First-principles data

When Nb₂MoZn [P4/mmm, No. 123] (uniaxial strain ∥ [110]: -0.75%) is calculated with optB88-vdW (remark: doubtful), the mean Fermi velocity is 4.044 10⁵ m/s. We ran HSE on AgCu₂ [Immm, No. 71] (remark: doubtful: it includes the strain energy of another functional's geometry) and found that its formation energy is 0.09 eV/atom. We ran PET-MAD-S 1.6 (machine-learned potential) on In3GaTeS3 [Pm] and found that its bulk modulus is 25 GPa. When ordered K₀.₅Li₀.₅BeBi [P3̄m1, No. 164] is calculated with GGA-PBEsol, the mean electron effective mass is 0.09 m_e. We ran r2SCAN+rVV10 on Sn₂ZrS₃Te₃ [P3m1, No. 156] and found that its volume is 27.4 Å³/atom. We ran r²SCAN on BaSrSeSO₈ [P3m1, No. 156] (biaxial ε∥ = -0.5%, (101̄0) plane) and found that its energy relative to the unstrained cell is 0.110 meV/atom and its mean in-plane stress, positive in tension is -0.289 GPa. When AlGa3P2AsSb [Pmm2] is calculated with HSE, the mean distance from Al to its 4 nearest neighbours is 2.435 Å. When Li₄AuBr₅ [R3m, No. 160] is calculated with PET-OMat-S (machine-learned potential), the volume is 26.7 Å³/atom. When PdSe2 [Pa-3] (at 16 GPa) is calculated with GGA-PBEsol (remark: without LO-TO splitting), the highest zone-center phonon frequency is 257 cm-1. As measured, PdSe2 (orthorhombic puckered pentagonal layered, Pbca) at ambient pressure has a highest zone-centre phonon of 271.5 cm⁻¹ (300 K, Raman). When SrAgPtSi₂ [I4̄m2, No. 119] is calculated with r²SCAN, the density of states within about 0.2 eV of the Fermi level is 0.433 states/eV per atom, the Drude plasma energy (mean over directions) is 5.160 eV, the Drude plasma energy (in the basal plane) is 4.930 eV, the Drude plasma energy (along c) is 5.593 eV, the resistivity times mean free path, ρλ (mean over directions) is 13.52 10⁻¹⁶ Ω m² and the resistivity times mean free path, ρλ (in the basal plane) is 14.29 10⁻¹⁶ Ω m². We ran GGA-PBEsol on HfTiTe4 [I-4m2] and found that its formation energy is -0.54 eV/atom. We ran PET-OMat-S (machine-learned potential) on Ni₉Fe₂Sn [Immm, No. 71] and found that its shear modulus (Hill average) is 77.18 GPa, its Young's modulus (Hill average) is 201.8 GPa, its highest zone-centre vibration of the computed cell is 270.5 cm⁻¹, its energy of mixing from Ni3Sn and Ni3Fe in the I4/mmm structure is 22.75 meV/atom, its Poisson's ratio (Hill average) is 0.307 and its longitudinal speed of sound in a polycrystal is 5.552 km/s. When CeSn₃O₈ [Pm3̄m, No. 221] is calculated with HSE, the volume is 11.4 Å³/atom. We ran r²SCAN on YAuIn [P6̄2m, No. 189] (at the lattice parameters of YPdIn) (remark: without LO-TO splitting) and found that its highest zone-center phonon frequency is 187 cm-1. We ran GGA-PBEsol on SrNiSeO₆ [P312, No. 149] and found that its bulk modulus is 116 GPa. We ran HSE06+BSE on GaSCl [R3m, No. 160] and found that its binding energy of the lowest direct exciton is 0.372 eV, its energy of the lowest bright exciton is 3.595 eV and its refractive index at 589 nm with excitons is 2.259. When ordered Sn₀.₅Ge₀.₅AsSe [Pnna, No. 52] is calculated with rVV10, the bulk modulus is 26 GPa. When PtPbSeTe [Amm2, No. 38] is calculated with rev-vdW-DF2, the formation energy is -0.13 eV/atom. We ran HSE on CdIn₂GeN₄ [I4̄2m, No. 121] and found that its calculated smallest direct gap is 1.159 eV. We ran GGA-PBEsol on GaInNAs [Pmn2₁, No. 31] (under biaxial strain of -3% in the (001) plane, other dimensions fixed) and found that its lowest optical phonon at the zone centre (negative if imaginary) is 59.83 cm⁻¹. We ran r²SCAN on Ni2Cu2Al [I4/mmm] (+2% biaxial strain in the (001) plane) (remark: without LO-TO splitting) and found that its highest zone-center phonon frequency is 330 cm-1. When BeGePAs [I2₁2₁2₁, No. 24] is calculated with r²SCAN, the calculated band gap is 0.97 eV. We ran r²SCAN on FeCd₂ [Cmcm, No. 63] and found that its density is 8.720 g/cm³, its mean distance to the nearest neighbour is 2.780 Å, its lattice constant a is 2.891 Å, its lattice constant b is 16.12 Å, its lattice constant c is 4.586 Å and its mean distance from the Cd site to its 12 nearest neighbours is 2.989 Å. We ran GGA-PBEsol on Cs₂SnBr₂Cl₂I₂ [Fmmm, No. 69] and found that its mean electron effective mass is 0.33 m_e. We ran r²SCAN on hexagonal gallium(III) nitride (+4.5% shear, axes [0001] and [11̄00]) and found that its energy relative to the unstrained cell is 6.951 meV/atom and its shear stress is 4.324 GPa. When rutile vanadium(IV) oxide is calculated with mBEEF, the density of states within about 0.2 eV of the Fermi level is 0.453 states/eV per atom, the spin polarisation near the Fermi level is 100 % and the largest spin moment on one atom is 1.191 μB. We ran optB88-vdW on Mg₃AuN [Pm3̄m, No. 221] and found that its volume is 15.3 Å³/atom. We ran r2SCAN+SOC on PtPdAgAl [P4mm, No. 99] and found that its density of states within about 0.2 eV of the Fermi level is 0.253 states/eV per atom and its mean Fermi velocity is 9.637 10⁵ m/s. When TaWNb₈ [P1̄, No. 2] is calculated with r²SCAN, the bulk modulus is 188 GPa. When YScIn₂N₄ [P4mm, No. 99] (biaxial ε∥ = -2%, (001) plane) is calculated with GGA-PBEsol, the volume is 12.4 Å³/atom. When AsOF [P1̄, No. 2] (at 4 GPa) is calculated with r2SCAN+D3(BJ) (remark: without LO-TO splitting), the highest zone-center phonon frequency is 695 cm-1. We ran r²SCAN on SrMg₂Lu [P4/mmm, No. 123] and found that its resistivity times mean free path, ρλ (along c) is 23.16 10⁻¹⁶ Ω m².